DFT results

compound; symmetry; system; functional; remark; result; lab value
Sc5ZrRu6(001) surface; Immm; film thickness 13.5 Å; HISS; -; WF 4.1 eV; -
CaAg2Al2; P4/nmm; -; DFT-r2SCAN; -; calculated band gap Eg 0.0 eV; -
Al5P3Sb2; Imm2; -; DFT-r2SCAN; -; "a 4.063 Å; lattice parameter b 20.31 Å; c lattice constant 5.753 Å"; -
Ga2Ti2O7(010) surface; P21/c; film thickness 14.7 Å; DFT-PBEsol; -; calculated Eg (direct) 3.005 eV; -
Cu3AgP4Se4; Pm; -; DFT-PBEsol; -; "density of electronic states g(E) within roughly 0.4 eV on either side of the Fermi level 0.213 states/eV per atom; alloy formation enthalpy from the Pnma parent compounds CuPSe and AgPSe 8.379 meV/atom"; -
ThSiSe; I4/mmm; neutral Se on the Si site, supercell size: 30 atoms, reference: pure elements; DFT-PBEsol; doubtful; defect formation energy -1.4 eV; -
CrMn2Ni(110) surface; P4/mmm; film thickness 4.1 Å; DFT-PBEsol; doubtful; "density of electronic states g(E) within roughly 0.2 eV on either side of the Fermi level 0.810 states/eV per atom; spin polarization near the Fermi level -29.30 %; maximum spin magnetic moment on a single atom 2.996 Bohr magnetons"; -
Hf2Ti2N3; C2/m; -; DFT-r2SCAN; -; E_form -1.7 eV atom⁻¹; -
CoFCl; -; 2D slab; DFT-HSE06; -; "calculated largest Eg near the Fermi energy 3.540 eV; calculated energy gap between occupied and unoccupied states 3.540 eV; maximum spin magnetic moment on a single atom 2.694 Bohr magnetons"; -
Ag7Sn3; C2/m; -; DFT-HSE06; -; cell volume per atom 20 Å³/atom; -
RuPt8; I4/mmm; Pd substituting for Pt (next to 10 Pt and 2 Ru), 1 in 24; DFT-PBEsol; -; density of electronic states g(E) within roughly 0.4 eV on either side of the Fermi level 1.503 states/eV per atom; -
CrAl4; -; (101)-oriented slab, ~12 Å thick ({215} of the parent tetragonal lattice), outermost Al replaced by Ga; rMS-RPBEl; doubtful; WF 4.2 eV; -
Hg6Te5Se; Pm; -; DFT (LDA); doubtful: it includes the strain energy of another functional's geometry; alloy formation enthalpy from the R3m parent compounds HgSe and HgTe 7.661 meV/atom; -
Sc4AsS2; P21/m; Si at the As position, substitution level 1/4; DFT-HSE06; -; density of electronic states g(E) within roughly 0.4 eV on either side of the Fermi level 0.429 states/eV per atom; -
Hf5ZrZn2O2; Amm2; -; MACE-MPA-0 (machine-learned potential); -; "GH 66.23 GPa; E_Hill 175.0 GPa; maximum zone-centre phonon frequency ω_max of the modelled cell 366.5 cm-1; alloy formation enthalpy from the Cmcm parent compounds Zr3ZnO and Hf3ZnO -8.035 meV/atom; Poisson's ratio (Voigt–Reuss–Hill average) 0.321; speed of sound (longitudinal, polycrystalline) 4.657 km/s"; -
Mn4CrO8; C2/m; Ni substituting for Mn (site 2 of 3), 1 in 8; DFT-HSE06; "not the ground state; doubtful: it includes the strain energy of another functional's geometry"; substitutional energy 1.2 eV; -
Fe3Co2Ni7; Pm; Zn substituting for Ni (site 3 of 4), 1 in 14; DFT-HSE06; -; "density of electronic states g(E) within roughly 0.4 eV on either side of the Fermi level 0.226 states/eV per atom; spin polarization near the Fermi level -17.39 %; total spin magnetic moment of the cell 36.03 Bohr magnetons; maximum spin magnetic moment on a single atom 3.390 Bohr magnetons"; -
Cu2BiO4; I41/a; -; DFT-HSE06; -; magnetic moment 0.1 Bohr magnetons per atom; -
BaCu2HfSe4; I222; (001) surface, 12.7 Å film; DFT-HSE06; -; calculated Eg (direct) 2.724 eV; -
Ga8N7P; Cm; neutral missing N atom (site 3 of 5), supercell size: 32 atoms, reference: pure elements; r2SCAN+D3(BJ)-ATM; -; defect formation energy 3.5 eV; -
Hf2NiSi2(100) surface; P4/mbm; film thickness 12.3 Å; DFT-PBEsol; -; WF 3.8 eV; -
Pt2Pd5; C2/m; neutral missing Pd atom (next to 6 Pd and 6 Pt), 28-atom supercell, Pd-rich conditions; DFT-PBEsol; -; defect formation energy 1.3 eV; -
Y6AlSb2(10-10) surface; P-62m; film thickness 7.1 Å; DFT-PBEsol; -; density of electronic states g(E) within roughly 0.2 eV on either side of the Fermi level 1.636 states/eV per atom; -
VSiC2; P3m1; Ga at the Si position (site 2 of 3), substitution level 1/12; DFT-r2SCAN; -; density of electronic states g(E) within roughly 0.4 eV on either side of the Fermi level 0.362 states/eV per atom; -
Pb2SeTe; I41/amd; (100) surface, 15.7 Å film; BLYP; -; calculated Eg (direct) 0.637 eV; bulk PbSe0.5Te0.5 (alloy, Fm-3m): band gap 0.3 eV (300 K, optical gap)
Ti4MoAl3; Cm; neutral missing Ti atom (next to 2 Al, 2 Mo and 8 Ti), supercell of 32 atoms; vdW-DF2; -; density of electronic states g(E) within roughly 0.4 eV on either side of the Fermi level 0.964 states/eV per atom; -
SrCaAuAl; Amm2; (110) surface, 7.8 Å film; DFT-HSE06; doubtful: it includes the strain energy of another functional's geometry; surface formation energy 0.6 J/m^2; -
TiV2MoO6; R3; Ta at the Ti position, substitution level 1/4; DFT-PBEsol; doubtful; "total spin magnetic moment of the cell 9 Bohr magnetons; maximum spin magnetic moment on a single atom 1.540 Bohr magnetons"; -
Sc3SiSe2; C2/c; (010) surface, 17.2 Å film; TM; doubtful: it includes the strain energy of another functional's geometry; surface formation energy 1.7 J/m^2; -
beta-FeB(001) surface; -; film thickness 5.9 Å; PET-OMat-S (machine-learned potential); -; surface formation energy 2.8 J/m^2; -
scheelite-type BaMoO4; -; Na at the Ba position, substitution level 1/4; DFT-r2SCAN; -; "total spin magnetic moment of the cell 1 Bohr magnetons; maximum spin magnetic moment on a single atom 0.107 Bohr magnetons"; -
Cs3Tl2GaO6; C2/m; -; mBJ; doubtful; directionally averaged hole effective mass (harmonic mean) 1.797 m_e; -